Calculated properties

We ran DFT (PBE) on LuSc₂N₃ (Immm) (ε_[001] = +2.4%, uniaxial) and found that its volume is 12.4 Å³/atom. We ran r2SCAN meta-GGA on Co2Ni2SnSi7 (Fmm2) and found that its volume is 13.5 Å³/atom. We ran DFT (PBEsol) on TaNb₂AsO₁₀ (P4mm) and found that its volume is 17.5 Å³/atom. When ordered Mg₀.₃₇₅Cd₀.₆₂₅ (P3m1) (ε_[11̄00] = -1.5%, uniaxial) is calculated with MACE-MPA-0 (machine-learned potential), the volume is 22.4 Å³/atom. When Mg₂CdFeO₄ (P4/mmm) (under 7.5 GPa pressure) is calculated with SevenNet-l3i5 (machine-learned potential), the volume is 11.5 Å³/atom. We ran DFT (PBEsol) on simple cubic As and found that its volume is 19.6 Å³/atom. As measured, As (R-3m) has a volume of 21.52 Å³/atom (299 K, diffraction). We ran DFT (PBE) on NbWMoSi₆ (Fmm2) (-1.2% isotropic strain within the (001) plane) and found that its volume is 13.7 Å³/atom. When Rb₃TaO₈ (I4̄2m) is calculated with DFT-LDA, the volume is 15.4 Å³/atom. When it is measured, the volume is 16.76 Å³/atom (diffraction).